At the rVV10 level, γ-InSe shows an E_form of -0.48 eV per atom. Experiment gives it a formation enthalpy of -118 kJ/mol (rhombohedral, 298 K). According to revPBE, Bi2O2Se (I4/mmm) has an E_form of -0.83 eV per atom. In experiments on Bi2O2Se (I4/mmm), the formation enthalpy is -437.7 kJ/mol (298 K, temperature dependence of measured decomposition pressure). At the LAK level, Cl6W (R-3) shows an E_form of -1.15 eV per atom. Experiment gives it a formation enthalpy of -602.5 kJ/mol, or -0.8921 eV/atom (298 K). At the RPBE level, Fe3Y (R-3m) shows an E_form of -0.06 eV per atom.